First-principles data

Q: What does SCAN0 give for a phosphorus dopant on a tellurium site (P_{Te}) (site 1 of 2) in ZrAg2RbCsTe4 (P2) (1 in 16) (remark: doubtful)?
A: The theoretical largest energy gap near the Fermi level is 1.646 eV.

Task: estimate the GW (G₀W₀@r2SCAN) result for Bi2K2Rb3Cs (P3m1).
Answer: theoretical largest energy gap near the Fermi level 0.303 eV and theoretical HOMO-LUMO energy gap ΔEHL 0.303 eV

Q: What does LMBJ give for CrVO4-type TlPO4?
A: The theoretical largest energy gap near the Fermi level is 2.935 eV and the theoretical HOMO-LUMO energy gap ΔEHL is 2.935 eV.

Q: What does EV93 give for neutral arsenic on the scandium site (As_{Sc}) in ScCaAsO (Pmma) (32-atom cell)?
A: The theoretical largest energy gap near the Fermi level is 0.509 eV and the theoretical HOMO-LUMO energy gap ΔEHL is 0.509 eV.

Task: estimate the GW (G₀W₀@r2SCAN) result for CdGe2O5 (P-1).
Answer: theoretical largest energy gap near the Fermi level 3.810 eV and theoretical HOMO-LUMO energy gap ΔEHL 3.810 eV

Task: estimate the HSE06 hybrid DFT result for a neutral nitrogen-site vacancy (V_{N}) (next to 3 Al and 2 Sc) in Al2ScN3 (P-6m2) (48-atom cell).
Answer: theoretical largest energy gap near the Fermi level 2.211 eV and theoretical HOMO-LUMO energy gap ΔEHL 0.000 eV

Task: estimate the HSE06 hybrid DFT result for Sn substituting for As (site 1 of 7) in InAl7As7Sb (Cm) (1 in 21).
Answer: theoretical largest energy gap near the Fermi level 1.493 eV and theoretical HOMO-LUMO energy gap ΔEHL 0.000 eV

Measurements on undoped InSe (P63/mmc) find a band gap of 1.28 eV.
Q: What does HSE06 hybrid DFT give for Re incorporated on the Se sublattice in beta-indium(II) selenide (6.25% Re doping)?
A: The theoretical largest energy gap near the Fermi level is 0.761 eV, the theoretical HOMO-LUMO energy gap ΔEHL is 0.761 eV, the total spin magnetic moment of the cell is 3 μ_B and the largest atomic spin magnetic moment is 2.719 μ_B.

Task: estimate the HSE06 hybrid DFT result for Zn3BeTe4 (P-43m).
Answer: theoretical largest energy gap near the Fermi level 2.712 eV and theoretical HOMO-LUMO energy gap ΔEHL 2.712 eV

Task: estimate the HSE06 hybrid DFT result for a chlorine dopant on an oxygen site (Cl_{O}) in inverse perovskite AuRb3O (1 in 7).
Answer: theoretical largest energy gap near the Fermi level 1.268 eV and theoretical HOMO-LUMO energy gap ΔEHL 0.000 eV

As measured, C (Fd-3m) has a band gap of 5.47 eV (diamond II).
Task: estimate the HSE06 hybrid DFT result for C (Fd-3m).
Answer: theoretical largest energy gap near the Fermi level 5.314 eV and theoretical HOMO-LUMO energy gap ΔEHL 5.314 eV

Q: What does MS-PBEl give for a neutral oxygen-site vacancy (V_{O}) in YLaO3 (P-6m2) (30-atom cell) (remark: doubtful: the moment doesn't fit the electron count, so bands are partly filled on this k-mesh)?
A: The theoretical largest energy gap near the Fermi level is 1.695 eV and the theoretical HOMO-LUMO energy gap ΔEHL is 0.000 eV.